compound & symmetry & system & functional & remark & result & measured \\
\hline
SrNi2P2 & I4/mmm & - & WC & doubtful: it includes the strain energy of another functional's geometry & ΔE$_{f}$ -0.84 eV per atom & - \\
Sr$_{6}$CSeCl$_{6}$ & No. 123 & using the Sr$_{6}$CTeCl$_{6}$ cell parameters & r2SCAN meta-GGA & - & elastic modulus C$_{44}$ 14.52 GPa; Poisson's ratio (Voigt–Reuss–Hill average) 0.216; longitudinal sound velocity v$_{l}$ (polycrystalline) 4.186 km/s; polycrystalline transverse sound velocity 2.518 km/s; Debye temperature derived from elastic moduli 262.4 K & - \\
lithium aluminum oxide & No. 194 & under an applied pressure of 12 GPa & DFT (PBEsol) & - & cell volume per atom 9.1 Å³/atom & LiAlO2 (P41212) at ambient pressure: volume = 10.52 Å³/atom (diffraction) \\
In4Al3NP6 & R3m & - & PET-OMat-S (machine-learned potential) & - & cell volume per atom 22.4 Å³/atom & - \\
intermetallic YAu$_{2}$Al$_{2}$ & No. 139 & - & DFT-LDA & - & cell volume per atom 18.9 Å³/atom & - \\
intermetallic VCo$_{4}$Ga$_{3}$ & No. 65 & Cmmm-type order, 33% pairs of dissimilar atoms & r2SCAN meta-GGA & - & density of states within about 0.4 eV of the Fermi energy 0.420 states/eV per atom; spin polarisation of the electronic states near the Fermi level 38.18 %; maximum atom-resolved spin moment 0.812 μ_B; configurational energy (I4/mmm ordering taken as zero) 29.69 meV/atom & - \\
α-nickel molybdate & - & biaxial ε$_{∥}$ = +1.6%, (001) plane & HSE06 hybrid DFT & doubtful & electron effective mass m* 3.87 m₀ & - \\
C5H5F3GaN & P21/c & - & HSE06+D3(BJ) & - & bulk modulus B$_{0}$ 12 GPa & - \\
Ba$_{5}$N$_{2}$SeS & No. 8 & - & DFT (PBEsol) & doubtful: two programs disagree under PBEsol & harmonic mean of the directional hole effective masses 2.988 m₀ & - \\
Mn3Co2PtNi2 & Fmm2 & - & HSE06 hybrid DFT & doubtful: it includes the strain energy of another functional's geometry & ΔE$_{f}$ -0.04 eV per atom & - \\
parkerite-type Pd$_{3}$Bi$_{2}$Se$_{2}$ & - & +1.5% [001] uniaxial strain & PET-MAD-S 1.6 (machine-learned potential) & - & cell volume per atom 22.5 Å³/atom & - \\
Zn2GaPN4 & I-4 & - & v2-sregTM & - & electron effective mass m* 0.29 m₀ & - \\
PrTiGe & P4/nmm & - & r2SCAN+SOC & doubtful & density of states within about 0.2 eV of the Fermi energy 1.162 states/eV per atom & - \\
intermetallic ZrPd$_{2}$Ga & No. 194 & - & PET-MAD-S 1.6 (machine-learned potential) & - & ΔE$_{f}$ -0.81 eV per atom & - \\
nickel germanide & No. 216 & - & HSE06 hybrid DFT & doubtful: it includes the strain energy of another functional's geometry & relative energy vs. the P213 polymorph 567.8 meV/atom & - \\
Rb2KNb3O9 & P3m1 & at 12 GPa & mBJ & - & median photon energy hν for optical transitions 7.157 eV & - \\
cubic tungsten(VI) oxide & - & [110]–[001] shear strain: +1.5% & MS0 & - & ΔE vs. the undeformed cell 0.713 meV/atom; τ$_{shear}$ 1.090 GPa & - \\
intermetallic Sr$_{3}$Pd$_{3}$Ga$_{2}$Sn & No. 38 & - & r2SCAN meta-GGA & - & density of states within about 0.4 eV of the Fermi energy 0.438 states/eV per atom & - \\
perovskite lanthanum lutetium oxide & - & biaxial ε$_{∥}$ = -3.6%, (100) plane & r2SCAN meta-GGA & - & cell volume per atom 14.1 Å³/atom & - \\
CsLi2AsO4 & I-42m & - & DFT (PBEsol) & - & ΔE$_{f}$ -1.73 eV per atom & - \\
Cs2InBiI6 & Fm-3m & -1.5% biaxial strain in the (111) plane & DFT-LDA & - & cell volume per atom 44.6 Å³/atom & - \\
intermetallic Y$_{5}$ZrZn$_{6}$ & No. 71 & - & r2SCAN meta-GGA & - & ΔE$_{f}$ -0.36 eV per atom & - \\
intermetallic Mn$_{2}$Pd$_{3}$Ag$_{4}$Au$_{2}$ & No. 12 & without spin polarization & SCAN+rVV10 & - & density of states within about 0.4 eV of the Fermi energy 1.050 states/eV per atom & - \\
barium cobalt phosphide (Ba$_{2}$Co$_{3}$P$_{3}$) & No. 71 & - & PBEsol+DMFT & - & highest long-lived on-site d-electron moment in the paramagnetic (PM) phase 1.188 μ_B; largest instantaneous d-electron local moment 1.580 μ_B; mass enhancement factor 3.607 & - \\